Cs2MnSnTe4 (Fddd): theory against experiment

Volume. Calculations give 41.02 Å³/atom with r²SCAN+rVV10, 46.53 Å³/atom with BLYP, 44.5 Å³/atom with MACE-MPA-0 (machine-learned potential), 44.72 Å³/atom with SevenNet-0 (machine-learned potential), 44.15 Å³/atom with DFT-PBE and 39.49 Å³/atom with DFT-PBEsol. Measurements give 41.67 Å³/atom (diffraction).